Hf2ZrSnO8 [Pmm2] by PBE → m_e* 0.45 mₑ
trigonal LiSbS2 [P-3m1, No. 164] by PBEsol (remark: doubtful) → m_e* 0.24 mₑ
orthorhombic In2AlP2As [Imm2, No. 44], under uniaxial strain of -1% in the [010] direction by GLLB-SC → m_e* 0.11 mₑ
orthorhombic HfP2S6 [Fdd2, No. 43], biaxially strained by +1% in the (001) plane by r2SCAN (remark: doubtful) → m_e* 1.76 mₑ
monoclinic OsSbS [P2_1/c, No. 14] by PBEsol (remark: doubtful) → m_e* 0.80 mₑ
cubic ZnN2O6 [Pa-3, No. 205], under uniaxial strain of -1.5% in the [111] direction by PBEsol → m_e* 8.82 mₑ
6H-zinc monoselenide by PBEsol → m_e* 0.09 mₑ; vs expt.: ZnSe (F-43m): electron mass 0.13 m_e
Sc2Se2Te, isolated sheet, strained -1.5% along both in-plane axes by GLLB-SC → m_e* 0.51 mₑ
Al6Sb5As [Pm], +1.5% uniaxial strain along [100] by PBEsol → m_e* 0.12 mₑ
tetragonal LuYAl2O6 [P4/mmm, No. 123], external pressure of 3 GPa by PBEsol → m_e* 0.44 mₑ
trigonal CuBiO2 [P3m1, No. 156], external pressure of 16 GPa by PBE (remark: doubtful) → m_e* 0.53 mₑ
rhombohedral MgZnHf2O6 [R3, No. 146], biaxially strained by -1.6% in the (0001) plane by r2SCAN → m_e* 1.56 mₑ
orthorhombic Sb4S3Se3 [Pmc2_1, No. 26], +3.6% [001] uniaxial strain, lateral dimensions fixed by PBE+D3(BJ) → m_e* 0.36 mₑ
rutile hafnium dioxide by LAK → m_e* 0.78 mₑ
erniggliite (Tl2As2SnS6) by GLLB-SC → m_e* 0.41 mₑ
AlBN2 [R3m] by PBEsol → m_e* 0.42 mₑ
Mg3HfSn2O9 [P4/mmm] by PBEsol → m_e* 0.24 mₑ
trigonal MgZnO2 [P3m1, No. 156], biaxially strained by +1.5% in the (0001) plane by PBE → m_e* 0.27 mₑ
Pb2AlNbO6 [Amm2] by PBEsol (remark: doubtful) → m_e* 0.83 mₑ
rhombohedral Ge7Si3 [R3m, No. 160], under uniaxial strain of -1% in the [11-20] direction by PBEsol (remark: doubtful: the gap is so narrow that the bands may be inverted) → m_e* 0.28 mₑ
Li5TaO5 [C2/m], +1.6% uniaxial strain along [100], other dimensions held by optB88-vdW (remark: doubtful) → m_e* 1.01 mₑ
rhombohedral NaNbN2 [R-3m, No. 166], biaxially strained by +3% in the (0001) plane by PBEsol → m_e* 0.72 mₑ
monoclinic Ta2NbVO10 [Pm, No. 6] by SCAN (remark: doubtful) → m_e* 4.00 mₑ
tetragonal aluminum orthoniobate (AlNbO4) [P-4m2, No. 115] by r2SCAN (remark: doubtful) → m_e* 0.75 mₑ